Computed values

Formula & Space group & Functional & Result & observed \\
\hline
C15 PuPt2 & - & DFT-r2SCAN & volume 19 Å³ per atom & volume = 18.53 Å³/atom (diffraction) \\
Fe9Se8 & P4mm, No. 99 & DFT-HSE06 & calculated least direct gap 1.08 eV & - \\
LaPd2SnBi & P4/nmm, No. 129 & DFT-r2SCAN & formation energy -0.8 eV per atom & - \\
YMg6Ag6 & Immm, No. 71 & DFT-r2SCAN & reflectance (450 nm) 61 %; reflectance (550 nm) 72 %; reflectance (633 nm) 81 %; reflectance (650 nm) 82 % & - \\